calcium molybdate, slab model of the (001) surface, thickness ≈ 8 Å / DFT-PBE / electron affinity 4.2 eV
ordered GaTe0.5S0.5, two-dimensional (2D) nanosheet / HSE03 (remark: doubtful) / electron affinity 4.4 eV
ordered Sb2Se1.5Te1.5 [Pm], two-dimensional (2D) nanosheet, 1L / HSE06@PBE (remark: doubtful) / electron affinity 4.0 eV
(11-20)-oriented Sn3SSeTe surface [P3m1], 4.2 Å thin film / DFT-r2SCAN / electron affinity 3.6 eV
calcium aluminum lead silicide (CaAl2PbSi) [P3m1], (11-20)-oriented surface, 4.3 Å thin film / revPBE / electron affinity 3.1 eV
(11-20)-oriented CdSiNSb surface [P3m1], 3.9 Å thin film / DFT-PBEsol / electron affinity 3.3 eV
(11-20)-oriented CdZnSSe surface [P3m1], 8.2 Å thin film / DFT-PBE / electron affinity 4.1 eV
lithium beryllium phosphide (LiBeP) [P4/nmm], (1 0 0)-oriented surface, 3.6 Å thin film / PBE+D3(BJ) / electron affinity 2.3 eV
titanium dioxide(B) [C2/m], (1 0 0)-oriented surface, 11.8 Å thin film / DFT-PBE / electron affinity 4.7 eV [experimental value: TiO2 (rutile, P42/mnm): electron affinity = 4 eV (single crystal, vacuum-reduced n-type, derived using Au work function 4.9 eV, Au Schottky barrier height)]
(0 1 0)-oriented BiSb3S2Te4 surface [Cm], 4.2 Å thin film / HSE03 / electron affinity 3.5 eV
(11-20)-oriented GaBN2 surface [R3m], 4.3 Å thin film / DFT-PBEsol / electron affinity 4.3 eV
Bi4Sb2Te9, two-dimensional (2D) nanosheet / DFT-r2SCAN / electron affinity 4.4 eV
GeSiN2O [Cc], (010) surface, 11.4 Å film / DFT-PBEsol / electron affinity 4.3 eV
beta-GaSe [P63/mmc], sheet, 2 layers / r²SCAN+D3(BJ) / electron affinity 3.6 eV [experimental value: GaSe (phase not stated): electron affinity = 3.35 eV]
(1 1 0)-oriented CSi2 surface [Imma], 5.1 Å thin film / DFT-PBE / electron affinity 4.2 eV
epsilon-InSe [P-6m2], sheet, 1 layer / PBEsol+D3(BJ) / electron affinity 4.4 eV [experimental value: InSe (layered, R3m): electron affinity = 4.45 eV (few layers)]
copper(I) sulfide, slab model of the (001) surface, thickness ~8 Å, Au replacing the outermost Cu atoms / DFT-HSE06 / electron affinity 3.2 eV
wurtzite CdS [P63mc], (10-10) surface, 7.3 Å film / DFT-r2SCAN / electron affinity 4.2 eV [experimental value: CdS (P63mc): electron affinity = 4.5 eV (n-type)]
strontium hafnium zirconium oxide (Sr2HfZrO6) [I4/m], (1 0 0)-oriented surface, 5.7 Å thin film / HSE06@PBE / electron affinity 1.4 eV
SnGeS2Se2 [Cm], two-dimensional (2D) nanosheet, 2 monolayers / PBE+D3(BJ) / electron affinity 5.6 eV
InGaSeTe [R3m], two-dimensional (2D) nanosheet, 2 monolayers / HSE06@PBE (remark: doubtful) / electron affinity 3.5 eV
(1 0 0)-oriented ordered Zr0.5Ti0.5O2 surface [C2/m], 5.1 Å thin film / DFT-PBEsol / electron affinity 3.7 eV
SiGe [Iba2], (100) surface, 6.8 Å film, hydrogen-capped / DFT-r2SCAN / electron affinity 3.5 eV
Sn3Ge [P3m1], (11-20) surface, 9.1 Å film, hydrogen-capped / PBE+D3(BJ) / electron affinity 4.0 eV